Simulation summary

At the GGA-PBEsol level, AlGa<sub>2</sub>PAs<sub>2</sub> [No. 8] (-2% biaxial strain in the (001) plane) shows a volume per atom of 21.3 Å³/atom.

According to rigid-ion Morse (force field), Ti<sub>3</sub>SrBa<sub>2</sub>O<sub>9</sub> [No. 65] (+2.4% uniaxial strain along [100]) has a volume per atom of 12.7 Å³/atom.

At the GGA-PBEsol level, NbNiSi2 [I-4m2] shows a volume per atom of 13.3 Å³/atom.

According to SevenNet-l3i5 (machine-learned potential), TaK<sub>2</sub>SbO<sub>6</sub> [No. 225] has a lowest q = 0 optical phonon frequency ν<sub>opt</sub> (minus sign if imaginary) of 141.2 cm-1.

At the r²SCAN level, In<sub>8</sub>CuAg<sub>3</sub> [No. 21] (-1.6% uniaxial strain along [100]) shows a volume per atom of 21.6 Å³/atom.

According to GGA-PBE, LiCdC12 [P6/mmm] has an E<sub>f</sub> of -0.08 eV per atom.

According to optB88-vdW, WNbS<sub>2</sub>Te<sub>2</sub> [No. 156] has a density of states within about 0.2 eV of the Fermi energy of 0.639 states/eV per atom.

According to GFN1-xTB (tight binding), a 2D form of ZrSSe (+1.5% biaxial strain in its plane) has a conduction-band effective mass of 1.18 m_0.

According to AM05, Ti<sub>2</sub>SiGe [No. 12] has an E<sub>f</sub> of -0.59 eV per atom.

At the SevenNet-0 (machine-learned potential) level, NaH<sub>6</sub>SeO<sub>6</sub>F [No. 146] shows a bulk modulus K of 35 GPa.

According to SevenNet-0 (machine-learned potential), Ag has a volume per atom of 18.1 Å³/atom. In the lab, it shows a volume of 17.05 Å³/atom (293 K, diffraction).

At the optB88-vdW level, Hg<sub>8</sub>STe<sub>7</sub> [No. 47] shows an E<sub>f</sub> of -0.16 eV per atom.

At the revTPSS level, ordered In0.5Ga0.25Al0.25Sb [Pmm2, orthorhombic] (remark: doubtful: the gap is so narrow that the bands may be inverted) shows a conduction-band effective mass of 0.02 m_0.

According to GGA-PBE, YGaN<sub>2</sub> [No. 156] (remark: doubtful) has a hole effective mass (harmonic mean over directions) of 2.268 m_0.

At the GGA-PBEsol level, Cd<sub>4</sub>SeTe<sub>3</sub> [No. 121] shows a hole effective mass (harmonic mean over directions) of 0.136 m_0.

According to DFT-LDA, ZnMgO<sub>2</sub> [No. 166] has a theoretical min. direct gap of 3.194 eV. Experiment gives ZnMgO2 (alloy, P63mc) a band gap of 4.5 eV (film).